DFT results

Compound  Space group  Case  Method  Remark  Result  expt.
SnPtSe4  C2/m  -  rev-vdW-DF2  -  lattice constant a 13.01 Å; lattice constant b 3.821 Å; lattice constant c 6.599 Å; density 7.306 g/cm³; mean distance to the nearest neighbour 2.574 Å; β of the conventional cell 119.2 °  -
PbCdTe2  R-3m  -  optB86b-vdW  -  density of states within about 0.4 eV of the Fermi level 0.159 states/eV per atom  -
Ge2BiSbS5  Cm  -  vdW-DF-cx  -  calculated band gap 0.39 eV  -
W2MoSi6  C222  neutral Si-on-W antisite, 36-atom cell  PBEsol  -  calculated gap between filled and empty levels 0.000 eV  -
NbWMoSi6  Fmm2  -  PET-OMAD-S (machine-learned potential)  -  bulk modulus 191 GPa  -
ordered CdSe0.2Te0.8  R3m  -  PBEsol  without LO-TO splitting  highest zone-center phonon 183 cm⁻¹  -
ScAlO3  R3c  (11-20) surface, 10.1 Å film  LDA  -  electron affinity 3.18 eV  -
GaAlO3  R32  -  PBE0@PBE  -  calculated band gap 6.66 eV  GaAlO3 (alloy, R-3c): band gap = 6.45 eV (film, XPS energy-loss onset)
Li4Zn4AsP3  P-43m  -  LDA  -  hole mass (harmonic mean over directions) 0.201 m_e; shear modulus (Hill average) 54.56 GPa; Young's modulus (Hill average) 132.2 GPa; highest zone-centre vibration of the computed cell 417.3 cm⁻¹; energy of mixing from LiZnAs and LiZnP in the F-43m structure 3.189 meV/atom; Poisson's ratio (Hill average) 0.211  -
Ti6BSn2  P-62m  Sb on the Sn site (Sb_Sn), substituted fraction x = 1/6  SevenNet-l3i5 (machine-learned potential)  -  substitution energy -0.54 eV  -
GeHfSiN4  P21/m  -  PBE  doubtful: it includes the strain energy of another functional's geometry  energy of mixing from GeSi2N4 and GeHf2N4 in the P21/m structure 55.53 meV/atom  -
ZnSiN2  R-3m  neutral Si-on-Zn antisite defect (Si_Zn), 28-atom simulation cell, with respect to the elemental phases  AM05  doubtful: it includes the strain energy of another functional's geometry  formation energy 2.58 eV  -